Calculated properties

[MACE-MPA-0 (machine-learned potential)] ZrTiSi2 (Pm): atomic volume = 16 Å³/atom
[PBE] In2GaAl3As6 (Cm), ε_biax = -1% in the (010) plane: atomic volume = 25 Å³/atom
[MACE-MPA-0 (machine-learned potential)] V3PdCd8 (P4/mmm) (remark: not the ground state): atomic volume = 19 Å³/atom
[PBEsol] TiV2MoN4 (P3m1), P3m1 chemical order, 4% hetero-pairs: atomic volume = 9 Å³/atom
[r2SCAN] TiWSi4 (Amm2), ε_biax = -1.2% in the (001) plane: atomic volume = 14 Å³/atom
[PBEsol] AlB2N3 (Cm), +2% uniaxial strain parallel to [001]: atomic volume = 9 Å³/atom
[r2SCAN] LiMg (P-6m2): atomic volume = 21 Å³/atom
[PET-OMat-S (machine-learned potential)] NaAuB2Te4 (I422): atomic volume = 23 Å³/atom
[SevenNet-0+D3(BJ) (machine-learned potential)] 3R-MoSSe (R3m), ε_biax = +1% in the (0001) plane: atomic volume = 19 Å³/atom
[PBEsol] Au (Im-3m): atomic volume = 17 Å³/atom [observed: Au (Fm-3m): volume = 16.88 Å³/atom (293 K, diffraction)]
[PBE] Mg2CdZnTe4 (Pm): atomic volume = 34 Å³/atom
[PBE] YSc2AlN4 (I4/mmm), -1.2% uniaxial strain along [001]: atomic volume = 12 Å³/atom
[PBEsol] PbS (F-43m): atomic volume = 35 Å³/atom [observed: PbS (Fm-3m): volume = 25.98 Å³/atom (200 K, diffraction)]
[r2SCAN] CdMg4S3Se2 (R3m): atomic volume = 25 Å³/atom
[PBE] GaB5P6 (Cm), +1.5% biaxial strain in the (001) plane: atomic volume = 13 Å³/atom
[MACE-MPA-0 (machine-learned potential)] Ba4Zr3SnO12 (P4/mmm): atomic volume = 15 Å³/atom
[LDA] alpha-GeTe: atomic volume = 26 Å³/atom [observed: GeTe (Fm-3m): volume = 26.81 Å³/atom (diffraction)]
[PBE] HfZr3CN3 (Amm2), -2.4% uniaxial strain along [001]: atomic volume = 12 Å³/atom
[PBE] VCrRh2B2 (P-62m): atomic volume = 11 Å³/atom
[SevenNet-0 (machine-learned potential)] GaAlN2 (P3m1), ε_biax = -1% in the (0001) plane: atomic volume = 11 Å³/atom
[PBE+D3(BJ)] ScSb3Se3Te3 (R3m): atomic volume = 28 Å³/atom
[AM05] Hf2ZrC2N (P3m1): atomic volume = 12 Å³/atom
[SevenNet-0 (machine-learned potential)] TiWNb2Co8 (P3m1): atomic volume = 12 Å³/atom
[CHGNet 0.3.0 (machine-learned potential)] B20 CrSi, +1% uniaxial strain parallel to [111]: atomic volume = 12 Å³/atom [observed: unstrained CrSi (P213): volume = 12.33 Å³/atom (diffraction)]